Computed values

Task: estimate the spline MEAM (force field) result for diamond cubic Si (space group Fd-3m).
Answer: H_V (empirical estimate) 6.939 GPa, speed of sound (longitudinal, polycrystalline) 8.242 km/s, polycrystalline shear wave velocity 4.442 km/s and Θ_D (elastic) 543.6 K
When it is measured, the Knoop hardness is 1150 kgf/mm² (cubic, 298 K), the longitudinal speed of sound is 8.43 km/s (approximate), the transverse speed of sound is 5.5 km/s and the Debye temperature is 647 K (diamond, 0 K).

Task: estimate the PET-MAD-S 1.6 (machine-learned potential) result for Ge.
Answer: H_V (empirical estimate) 5.422 GPa, speed of sound (longitudinal, polycrystalline) 4.533 km/s, polycrystalline shear wave velocity 2.617 km/s and Θ_D (elastic) 304.2 K
Experimentally, Ge (Fd-3m) has a microindentation hardness of 800 kgf/mm², or 7.85 GPa (single crystal), a longitudinal speed of sound of 5400 m/s, a transverse speed of sound of 3.1 km/s (293 K) and a Debye temperature of 370 K (diamond structure, approximate value).

Task: estimate the GGA-PBE result for InSb.
Answer: H_V (empirical estimate) 2.963 GPa, speed of sound (longitudinal, polycrystalline) 3.421 km/s, polycrystalline shear wave velocity 1.903 km/s and Θ_D (elastic) 190.6 K
As measured, InSb (F-43m) has a Knoop hardness of 223 kgf/mm² (zincblende, 300 K), a longitudinal speed of sound of 3.59 km/s (293 K), a transverse speed of sound of 1.91 km/s (293 K) and a Debye temperature of 200 K (zincblende, 0 K).

Task: estimate the AM05 result for InB3P4 (space group P-43m) (remark: doubtful).
Answer: H_V (empirical estimate) 11.61 GPa, speed of sound (longitudinal, polycrystalline) 7.699 km/s, polycrystalline shear wave velocity 4.502 km/s and Θ_D (elastic) 604.9 K

Q: What does GGA-PBE give for GaSb?
A: The H_V (empirical estimate) is 4.295 GPa, the speed of sound (longitudinal, polycrystalline) is 3.951 km/s, the polycrystalline shear wave velocity is 2.317 km/s and the Θ_D (elastic) is 246.1 K.
In experiments on GaSb (F-43m), the Knoop hardness is 448 kgf/mm² (zincblende, 300 K), the longitudinal speed of sound is 4.3 km/s, the transverse speed of sound is 2.52 km/s and the Debye temperature is 269 K.

Q: What does PET-MAD-S 1.6 (machine-learned potential) give for zinc-blende GaP (space group F-43m)?
A: The H_V (empirical estimate) is 7.415 GPa, the speed of sound (longitudinal, polycrystalline) is 5.888 km/s, the polycrystalline shear wave velocity is 3.446 km/s and the Θ_D (elastic) is 417.6 K.
Measurements on it find a Knoop hardness of 9.45 GPa (25 g load, varies by ±1550 MPa with indenter orientation), a longitudinal speed of sound of 6.32 km/s (298 K), a transverse speed of sound of 3.75 km/s and a Debye temperature of 446 K (300 K).

Q: What does PET-OMAD-S (machine-learned potential) give for zinc-blende GaAs (space group F-43m)?
A: The H_V (empirical estimate) is 5.676 GPa, the speed of sound (longitudinal, polycrystalline) is 4.639 km/s, the polycrystalline shear wave velocity is 2.666 km/s and the Θ_D (elastic) is 311.3 K.
Experiment gives GaAs (F-43m) a Knoop hardness of 7.35 GPa (Knoop microindentation), a longitudinal speed of sound of 5150 m/s, a transverse speed of sound of 3.35 km/s (single crystal, 300 K, piezoelectrically active shear mode) and a Debye temperature of 344 K (zincblende, 300 K).